Computed values

Compound  Symmetry  experiment  Theory  Result
LaCoGaSi  Cmcm  -  HSE06  wavenumber of the lowest-lying optical phonon at the Brillouin zone centre (negative if imaginary) 32.10 1/cm
Au2GeS3  Imm2  -  LDA  electronic density of states near the Fermi level (within about 0.2 eV) 0.267 states/eV per atom
D024 TiPt3  P63/mmc  TiPt3 (P-3m1): volume = 14.61 Å³/atom (diffraction)  PET-OMAD-S (machine-learned potential)  volume 14.8 Å3/atom
TiAl4  I4/m  -  r2SCAN  mass density 3.259 g/cc; mean distance to the closest neighbouring atom 2.740 Å; a 6.452 Å; lattice parameter c 3.813 Å; average Ti-site bond length (12 nearest neighbors) 2.811 Å